Simulation summary

C7H6ClN3O4S2 in P1, +1.5% biaxial strain in the (001) plane by PET-OMAD-S+D3(BJ) (machine-learned potential) => V/N 11.2 Å3/atom [experiment: unstrained C7H6ClN3O4S2 (P1): volume 11.34 Å³/atom (130 K, diffraction)]
TiSnAg2Te4 in Fmm2, no. 42 by PET-OMat-S (machine-learned potential) => lowest ω_opt(Γ) (< 0 if imaginary) 27.01 cm^-1
ScCo2Ga2 in I4/mmm by DFT-PBEsol => V/N 14.8 Å3/atom
ordered Al0.5Ga0.5Br3 in Fm-3m, no. 225 by LAK => V/N 33.0 Å3/atom